First-principles data

| crystal | space group | system | lab value | functional | result |
|---|---|---|---|---|---|
| tetragonal RuCoNi2Si8 | P4mm | biaxially strained by +1% in the (001) plane | - | DFT (PBE) | lattice parameter a 3.874 angstrom; lattice parameter c 10.98 angstrom; theoretical density 5.058 g/cc; average nearest-neighbour interatomic distance 2.346 angstrom; shortest bond length from Si to its first coordination sphere 2.303 angstrom; maximum distance from Si to its first-shell neighbors 3.006 angstrom |
| alpha-scandium | - | - | a = 3.308, c = 5.267 Å (close-packed hexagonal), density 2.99 g/cm³ (hexagonal, 298 K) | DFT (PBE) | lattice parameter a 3.320 angstrom; lattice parameter c 5.164 angstrom; theoretical density 3.029 g/cc; average nearest-neighbour interatomic distance 3.216 angstrom |
| wurtzite-derived magnesium germanium nitride | - | +1.5% strain applied along the [001] axis | MgGeN2 (Pna21): a = 5.502, b = 6.625, c = 5.184 Å (293 K, powder XRD, on the paper's own axes); unstrained MgGeN2 (Pna21): density 4.41 g/cm³ (X-ray density, X-ray powder diffraction) | DFT (PBEsol) | lattice parameter a 5.488 angstrom; b 6.590 angstrom; lattice parameter c 5.251 angstrom; theoretical density 4.370 g/cc; average nearest-neighbour interatomic distance 1.916 angstrom; shortest bond length from Ge to its first coordination sphere 1.858 angstrom |
| orthorhombic In2PAs | Pmn2_1 | -0.5% strain applied along the [100] axis | - | DFT (PBE) | lattice parameter a 4.262 angstrom; b 8.585 angstrom; lattice parameter c 6.068 angstrom; theoretical density 5.019 g/cc; average nearest-neighbour interatomic distance 2.598 angstrom; shortest bond length from In to its first coordination sphere 2.579 angstrom |
| monoclinic NaLiSn4As4 | P2/m | biaxially strained by +0.8% in the (001) plane | - | r2SCAN meta-GGA | lattice parameter a 7.025 angstrom; b 4.030 angstrom; lattice parameter c 9.180 angstrom; theoretical density 5.291 g/cc; average nearest-neighbour interatomic distance 2.750 angstrom; shortest bond length from As to its first coordination sphere 2.689 angstrom |
| monoclinic La3LuO6 | Pm | - | - | DFT (PBE) | lattice parameter a 6.194 angstrom; b 3.981 angstrom; lattice parameter c 6.507 angstrom; theoretical density 7.133 g/cc; average nearest-neighbour interatomic distance 2.294 angstrom; lattice parameter β (conventional cell) 93.77 ° |
| monoclinic Ge5Si9 | C2 | biaxially strained by -0.8% in the (001) plane | - | DFT (PBE) | lattice parameter a 12.36 angstrom; b 5.527 angstrom; lattice parameter c 8.852 angstrom; theoretical density 3.417 g/cc; average nearest-neighbour interatomic distance 2.386 angstrom; shortest bond length from Si to its first coordination sphere 2.364 angstrom |
| AgInSTe | I212121 | - | - | DFT (PBEsol) | lattice parameter a 6.015 angstrom; b 6.192 angstrom; lattice parameter c 12.04 angstrom; theoretical density 5.663 g/cc; average nearest-neighbour interatomic distance 2.580 angstrom |